Simulation summary

chalcopyrite silver aluminium sulfide by G0W0+BSE -> refractive index at 589 nm with excitons 2.493 [measured: refractive index 2.3 (chalcopyrite)]
V2Ni8AlGa (space group P-1) by DFT-r2SCAN -> mean distance from Ga to its 12 nearest neighbours 2.516 Å
Co2Fe3 (space group No. 123) by GAM (remark: doubtful: it includes the strain energy of another functional's geometry) -> formation energy -0.1 eV/atom
Zr3S4Se2 (space group P-3m1) by r²SCAN+D3(BJ) -> calculated widest gap near the Fermi level 0.890 eV, calculated gap between filled and empty levels 0.890 eV
VCrTlI6 (space group No. 149) by LDA+U+SOC -> magnetic moment 0.7 μB/atom
Cu2BaSi (space group No. 12) by HISS -> calculated band gap 0.0 eV
TaLi3SSe3 (space group No. 160), neutral S vacancy (VS), 32-atom cell, μi = μi(pure element) by DFT-HSE06 (remark: doubtful: it includes the strain energy of another functional's geometry) -> formation energy 4.2 eV
(100)-oriented IrRuBaAs2 surface (space group No. 119), thickness t = 4.1 Å by HISS -> work function 4.4 eV
Rb2HfF6 (space group P-3m1), (11-20) surface, 12.2 Å film by DFT-PBEsol -> electron affinity 1.8 eV
W4Ag (space group I4/m), Mg substituting for Ag, 1 in 5 by DFT-HSE06 -> substitution energy -1.0 eV
Ag3SiTe4 (space group I-42m), (100) surface, 12.3 Å film by DFT-r2SCAN (remark: doubtful: the cells may differ in a second way, such as a distortion that only some of them made, so their differences needn't come from the stated change) -> surface energy 0.3 J/m2
Hf3S2SeTe3 (space group No. 8), 2D sheet, 1 layer thick by r²SCAN+D3(BJ)-ATM -> cleavage energy 0.2 J/m2
(10-11)-oriented Bi3SnAu3 surface (space group No. 148), thickness t = 13.6 Å by HSE12s -> work function 4.1 eV
RhMnNb6 (space group No. 200), neutral Rh vacancy (VRh), supercell of 32 atoms by r²SCAN+rVV10 -> density of states within about 0.4 eV of the Fermi level 0.969 states/eV per atom
2H-NbS2 (space group P63/mmc), Ru substituting for Nb, 1 in 8 by DFT (LDA) (remark: doubtful: it includes the strain energy of another functional's geometry) -> substitution energy 1.2 eV
Co2TaTi (space group No. 123), neutral Ta vacancy (VTa), supercell of 32 atoms by DFT-PBEsol -> density of states within about 0.4 eV of the Fermi level 1.038 states/eV per atom
Ga5W4Ta2B3 (space group No. 5) by PET-OMAD-S (machine-learned potential) -> volume 14 Å³/atom
BiY2La2Sb (space group No. 74) by DFT-PBEsol -> longitudinal speed of sound in a polycrystal 3.754 km/s, transverse speed of sound in a polycrystal 2.086 km/s, elastic Debye temperature 220.8 K
CsCl-type potassium fluoride by WC -> volume 16 Å³/atom [measured: KF (Fm-3m): volume 19.11 Å³/atom (diffraction)]
Sn2Sr3GeF18 (space group No. 71) by WC (remark: doubtful: it includes the strain energy of another functional's geometry) -> formation energy -3.0 eV/atom
(010)-oriented TaLaN2O surface (space group No. 26), thickness t = 11.3 Å by r²SCAN+D3(BJ) -> surface energy 2.0 J/m2
Ca2SiGeO6 (space group No. 225) by DFT-PBEsol -> static dielectric constant 30
Ag2SiTe3 (space group Cmc21) by PET-OMat-S (machine-learned potential) -> volume 31 Å³/atom
CsLi2BiBr6 (space group R-3), Ti substituting for Bi, 1 in 4 by r²SCAN+rVV10 -> calculated widest gap near the Fermi level 1.871 eV, calculated gap between filled and empty levels 0.000 eV